As measured, undoped MgO (rocksalt, Fm-3m) has a band gap of 7.67 eV (direct). A neutral fluorine interstitial defect in MgO (Fm-3m) (cell size N_atoms = 54) was studied in PBEsol0 (remark: doubtful), where its calculated largest Eg near the Fermi energy equals 4.427 eV.

Within LDA, a neutral sulfur interstitial in ordered ZnS0.5Te0.5 (R3m) (28-atom supercell, referenced to the pure elements) (remark: doubtful: it includes the strain energy of another functional's geometry) is found to have a formation energy of 0.30 eV.

LiH2N (C2) was studied in r2SCAN, where its calculated largest Eg near the Fermi energy equals 3.975 eV and its calculated energy gap between occupied and unoccupied states equals 3.975 eV.

Within LDA, the (1 1 0) surface of L21 AlRu2Nb (6.4 Å slab) is found to have a workfunction of 4.80 eV.

Within r2SCAN, a neutral Al-on-P antisite (site 2 of 2) in Al3AsP2 (P3m1) (24-atom cell, from the pure elements) (remark: doubtful) is found to have a formation energy of 4.39 eV.

Aluminum on the zinc site in B3 ZnO (1 of 16 replaced) was studied in PBEsol, where its cell length a equals 4.556 Å, its doped-site bond distance d_avg, averaged over the 4 nearest neighbours equals 1.800 Å and its per-atom volume change ΔV/V0 equals -0.155 %.

A sheet of Al2TeSe (R3m) (1 layer) was studied in PBE+SOC, where its calculated direct gap Eg,dir equals 1.656 eV.

The (110) surface of NaSi2N3 (Cmc21) (4.8 Å film) was studied in PBE, where its ionization potential equals 4.19 eV.

Within HSE06@PBE, the (0 0 1) surface of ordered Ge0.5Si0.5O2 (P21) (21.4 Å slab) is found to have a calculated direct gap Eg,dir of 4.472 eV.

Within PBEsol, the (100) surface of HfTiGeSi3 (C2) (8.6 Å film) is found to have a workfunction of 4.15 eV.

Within r2SCAN, a neutral N vacancy (site 2 of 3) in GaAl5N6 (P31m) (36-atom cell) is found to have a calculated largest Eg near the Fermi energy of 2.682 eV and a calculated energy gap between occupied and unoccupied states of 0.647 eV.

Within r2SCAN+rVV10, CdPbTe2 (R-3m) (remark: without LO-TO splitting) is found to have a highest phonon wavenumber at q = 0 (without LO–TO splitting) of 117 1/cm.

A substitutional ruthenium atom in bcc Mo (1 of 32 replaced) was studied in PBEsol, where its density of states within about 0.4 eV of the Fermi energy equals 0.724 states/eV per atom.

A neutral ruthenium vacancy defect in B2 AlRu (Pm-3m) (Al-rich limit, 32-atom supercell) was studied in r2SCAN, where its formation energy equals 0.25 eV.

Within PBEsol, ScTiBiAlO6 (R3) is found to have a density of states within about 0.4 eV of the Fermi energy of 0.287 states/eV per atom, a spin polarization around the Fermi energy of 19.18 % and a largest local spin magnetic moment μ_spin of 0.134 μ_B.

The (11-20) surface of 1H-AlCaSi (P-6m2) (12.6 Å slab) was studied in PBE, where its density of states within about 0.2 eV of the Fermi energy equals 0.399 states/eV per atom.

Experimentally, Ga2Te5 (I4/m) has a smallest direct gap of 1.36 eV (film, optical absorption corrected for scattering). Within r2SCAN+D3(BJ), Ga2Te5 (I4/m) is found to have a calculated VBM–CBM gap of 1.30 eV.

CsAlS2 (C2/c) was studied in r2SCAN, where its bulk elastic modulus equals 17 GPa.

SnPbSi4Ge6 (C222) was studied in PET-OMAD-S (machine-learned potential), where its bulk elastic modulus equals 63 GPa.

ordered Hf0.5Zr0.5Se2 (P2/m) was studied in PBE+D3(BJ), where its theoretical density equals 6.669 g/cm^3, its mean NN distance equals 2.670 Å, its average distance d_avg from Hf to the 6 nearest atoms equals 2.667 Å and its average distance d_avg from Zr to the 6 nearest atoms equals 2.685 Å.

Within r2SCAN, GaIn2Te3 (Immm) is found to have a density of states within about 0.4 eV of the Fermi energy of 0.370 states/eV per atom.

Within PBE, a neutral germanium interstitial in ordered GeS0.5Te0.5 (Cm) (36-atom supercell, referenced to the pure elements) is found to have a formation energy of 1.23 eV.

HfZrZn (I4mm) was studied in PBE, where its calculated VBM–CBM gap equals 0.00 eV.

Within PBEsol, silver on the magnesium site in Zn2MgO3 (P-3m1) (biaxially strained by +3% in the (0001) plane ({111} in cubic notation), substituted fraction 1/4) is found to have a cell length a of 3.102 Å, a lattice constant c of 7.268 Å, a doped-site bond distance d_avg, averaged over the 6 nearest neighbours of 2.278 Å and a per-atom volume change ΔV/V0 of 1.310 %.

Within PBE, a neutral O vacancy (6-fold site) in KNbO3 (Amm2) (30-atom cell) (remark: doubtful) is found to have a net spin magnetisation per cell of 0.397 μ_B and a largest local spin magnetic moment μ_spin of 0.053 μ_B.

Within MACE-MPA-0 (machine-learned potential), ZrPtNiSi2 (F222) is found to have a V/N of 14.8 Å³ per atom.

Within PBE, a neutral tin vacancy defect in SnAlCu3Ag3 (Pm) (cell size N_atoms = 32) is found to have a density of states within about 0.4 eV of the Fermi energy of 0.320 states/eV per atom.

The (0 1 0) surface of PdPtSi2 (Pmc21) (12.2 Å slab) was studied in LDA, where its density of states within about 0.2 eV of the Fermi energy equals 0.448 states/eV per atom.

HfWO4 (P21) was studied in PBEsol, where its V/N equals 10.8 Å³ per atom.

Within r2SCAN, the (0 1 0) surface of orthorhombic NiGe (Pnma) (3.4 Å slab) (remark: doubtful: it includes the strain energy of another functional's geometry) is found to have a γ_surf of 1.33 J m-2.

Within optB86b-vdW, the (1 1 0) surface of TiGeSi (F222) (8.4 Å slab) is found to have a density of states within about 0.2 eV of the Fermi energy of 0.568 states/eV per atom.

Within r2SCAN+D4, an ultrathin sheet of AsPS3 (P21/c) (2-layer slab) is found to have an electron affinity (EA) of 3.84 eV.